Calculations on Co3Cs2S4 (Ibam, #72) with r2SCAN linear response yield a paramagnetic Curie temperature θ_p from linear-response theory of -691 K. Calculations on pyrite platinum diphosphide with PBE yield a volume per atom of 15.9 Å³/atom. Measurements on it find a volume of 15.40 Å³/atom (diffraction). With r2SCANh, we obtain for spinel zinc gallium oxide (Fd-3m, #227) a volume per atom of 10.2 Å³/atom. Calculations on MnO5Ta3 (P-1, #2) with r2SCAN+U yield a largest atomic magnetic moment of 4.14 μ_B, a magnetisation μ_0M of 0.00 T and a ferromagnetic stabilization energy relative to the lowest competing magnetic order of -12 meV per magnetic atom.